Simulation summary

When SrGe4Se2S3 in Immm is calculated with vdW-DF2, the theoretical minimum direct energy gap is 1.092 eV.
When hexagonal N4 Ru1 Ta3 in P-6m2, hexagonal is calculated with r2SCAN-L, the heat of formation is -0.73 eV per atom.
We ran rVV10 on rhombohedral Ge1 Sb2 Te4 in R3m, rhombohedral (+2% axial strain in the [11-20] direction) and found that its volume per atom is 33.5 Å³ per atom.
When t-LaVO4 (+1% axial strain in the [001] direction) is calculated with DFT (PBEsol), the lowest zone-center optical phonon frequency (negative if imaginary) is 82.14 cm⁻¹, the average lattice thermal conductivity at 300 K is 7.186 W/mK, the lattice contribution to the thermal conductivity normal to the c axis at 300 K is 6.528 W/mK, the lattice thermal conductivity κL along c at 300 K is 8.503 W/mK and the κl,avg (300 K, no isotope scattering) is 7.192 W/mK.
We ran r2SCAN meta-GGA on cubic Ga1 Nb6 Rh1 in Pm-3, cubic and found that its volume per atom is 17.1 Å³ per atom.
When trigonal C1 N1 Ta2 Ti2 in P3m1, trigonal is calculated with HSE06 hybrid DFT, the electronic density of states near the Fermi level (within about 0.2 eV) is 0.476 states/eV per atom.
When rhombohedral Be2 Mg3 Se5 in R3m, rhombohedral is calculated with HSE06 hybrid DFT, the theoretical band-gap energy is 3.66 eV.
When Ga3B2As5 in Imm2 is calculated with DFT (PBEsol) (remark: without LO-TO splitting), the top zone-centre optical mode is 605 cm⁻¹.
When orthorhombic Cd1 O3 Sr2 in Imm2, orthorhombic (ε_biax = +1.6% in the (001) plane) is calculated with HSE06 hybrid DFT, the volume per atom is 16.1 Å³ per atom.
We ran r2SCAN meta-GGA on tetragonal Hf4 Rh1 Zn1 in P4/mmm, tetragonal (ε_biax = +1% in the (001) plane) (remark: without LO-TO splitting) and found that its top zone-centre optical mode is 175 cm⁻¹.
When tetragonal F4 La2 S2 Sr1 in I4/mmm, tetragonal is calculated with r2SCAN meta-GGA, the volume per atom is 18.1 Å³ per atom.
We ran MS1 on rhombohedral Cd1 Mg1 S1 Te1 in R3m, rhombohedral (ε_biax = +2% in the (0001) plane) and found that its strain energy per atom is 5.693 meV/atom and its mean in-plane normal stress in the tension-positive convention is 1.644 GPa.
We ran r2SCAN meta-GGA on orthorhombic Rh2 Ta1 Zn1 in Pmmm, orthorhombic and found that its theoretical band-gap energy is 0.00 eV.
We ran WC on α′-Ag3In and found that its volume per atom is 17.8 Å³ per atom. In experiments on Ag3In (Pm-3m), the volume is 17.79 Å³/atom (diffraction).
We ran PET-MAD-S 1.6+D3(BJ) (machine-learned potential) on rhombohedral C1 F2 Sc2 in R-3m, rhombohedral (ε_biax = +0.75% in the (0001) plane) and found that its volume per atom is 13.0 Å³ per atom.
We ran DFT (PBEsol) on trigonal Au1 Cu1 Zn1 in P3m1, trigonal and found that its volume per atom is 14.0 Å³ per atom.
When cubic Hg1 Mg3 O4 in P-43m, cubic is calculated with SevenNet-0 (machine-learned potential), the lowest zone-center optical phonon frequency (negative if imaginary) is 85.68 cm⁻¹.
When monoclinic Sb1 Te5 in P2/m, monoclinic (ε_biax = +3% in the (001) plane) is calculated with HSEsol, the strain energy per atom is 7.442 meV/atom and the mean in-plane normal stress in the tension-positive convention is 1.224 GPa.
When orthorhombic As5 Ga4 In2 P1 in Pmm2, orthorhombic (-2.4% axial strain in the [001] direction) is calculated with r2SCAN meta-GGA, the strain energy per atom is 3.233 meV/atom and the uniaxial tensile stress (negative in compression) is -1.740 GPa.
When Fr2Cs3NaH6 in Cm is calculated with r2SCAN+SOC, the heat of formation is -0.19 eV per atom.
When orthorhombic Nb11 Os1 in Immm, orthorhombic (at p = 12 GPa) is calculated with DFT (PBEsol), the lowest zone-center optical phonon frequency (negative if imaginary) is 122.7 cm⁻¹.
When tetragonal Ir1 Rh1 W2 in P4/mmm, tetragonal is calculated with DFT (PBEsol), the volume per atom is 14.6 Å³ per atom.
We ran HSE06 hybrid DFT on tetragonal Be2 Se2 Te1 Zn1 in I-4m2, tetragonal and found that its effective mass of electrons is 0.38 m_e.
We ran DFT-LDA on cubic Nb3 Zn1 in Pm-3m, cubic and found that its heat of formation is 0.03 eV per atom.